First-principles data

Formula	Symmetry	System	Method	Remark	Result	experiment
alpha-quartz O2Si	P3221	+0.75% (11-20) biaxial strain	GGA-PBEsol	-	electron effective mass 0.51 m₀	O2Si (amorphous): electron mass = 0.5 m_e (film, tunnelling effective mass, thermally grown thin oxide, Fowler-Nordheim tunnelling)
Mo2ReS6	P3m1	at 2 GPa	PBE+D3(BJ)	-	calculated bandgap 0.0 eV	-
tetragonal O3PbTi	-	external pressure of 16 GPa	PET-MAD-S 1.6 (machine-learned potential)	-	volume per atom 11 Å³/atom	O3PbTi (P4mm) at ambient pressure: volume = 12.62 Å³/atom (298 K, diffraction)
cubic NiO6Sr2W	Fm-3m	-1.6% (111) biaxial strain	GGA-PBEsol	doubtful	directional harmonic mean hole mass ⟨1/mh*⟩⁻¹ 0.692 m₀	-
SrSn2Si2	P-3m1	-	DFT-LDA	doubtful	electronic density of states near the Fermi level (within about 0.2 eV) 0.265 states/eV per atom	-
B5GaN5P	P3m1	+2.4% (0001) biaxial strain	GFN1-xTB (tight binding)	doubtful: it relaxed to a cell whose proportions differ from the given one's by over 8%	volume per atom 8 Å³/atom	-
AsBi3Ga4	Amm2	-	GGA-PBE	-	formation energy from the elements 0.0 eV per atom	-
InO3V	R3c	-	CHGNet 0.3.0 (machine-learned potential)	without LO-TO splitting	highest Γ-point phonon frequency 555 cm⁻¹	-
BaO6SrTi2	Fm-3m	+3.38% [001]/[110] shear strain	SevenNet-l3i5+D3(BJ) (machine-learned potential)	-	total energy per atom referenced to zero strain 4.817 meV/atom; shear component of the stress tensor 3.673 GPa	-
Cd2SSe	P-6m2	+1.2% (0001) biaxial strain	r²SCAN	-	a 3.980 angstrom; lattice constant c 6.507 angstrom; density 6.247 g cm⁻³; average nearest-neighbour interatomic distance 2.802 angstrom; minimum distance from Cd to its nearest neighbors 2.788 angstrom; longest Cd bond length in the first coordination shell 3.348 angstrom	-
Co2Si	Fm-3m	-	GGA-PBE	-	volume per atom 12 Å³/atom	Co2Si (Pnma): volume = 10.89 Å³/atom (diffraction)
FeMnTi2	P4/mmm	biaxially strained by +2.25% in the (001) plane, cell otherwise fixed	r²SCAN	doubtful	electronic density of states near the Fermi level (within about 0.2 eV) 0.798 states/eV per atom; Fermi-surface average of vF 3.427 10⁵ m/s; electron spin polarization in an energy window around EF -49.07 %; maximum local spin moment 1.911 μ_B	-